Crystal	Symmetry	Case	Functional	Result	observed
Zr2Hf2O	P-3	-	DFT-r2SCAN	magnetic moment per atom 0.0 μB per atom	-
LaO3	Cmcm	-	r2SCAN+rVV10	ΔEf -2.4 eV/atom	-
magnesite (magnesium carbonate)	R-3c	-	r2SCAN+rVV10	bulk modulus B 122 GPa	bulk modulus = 108 GPa (calcite-type rhombohedral, 300 K, powder XRD in diamond-anvil cell)
W4Bi2SrO16	C2/c	-	DFT-HSE06	computed bandgap energy 4.4 eV	-
AlSr2NaP3	C2/m	-	DFT-r2SCAN	magnetic moment per atom 0.0 μB per atom	-
V2TiO6	Cm	-	r2SCAN+U	bulk modulus B 151 GPa	-
GaNb4C2	P63/mmc	(10-10)-oriented surface	DFT-r2SCAN	work function Φ 4.2 eV	-
antiperovskite CuCo3N	-	j: 0.4, double counting: fixed, bands: pbesol, kelvin: 600	PBEsol+DMFT at 600 K with J = 0.4 eV and a fixed double counting, paramagnetic	computed paramagnetic-phase band gap from dynamical mean-field theory 0.0 eV; correlation-induced mass enhancement calculated with DMFT 1.94; γ_DMFT per f.u. 73.8 mJ/(mol K²); largest dynamically screened local magnetic moment along a single axis in the paramagnetic phase (DMFT) 0.52 μ_B; largest instantaneous local magnetic moment along one axis from DMFT 1.44 μ_B	-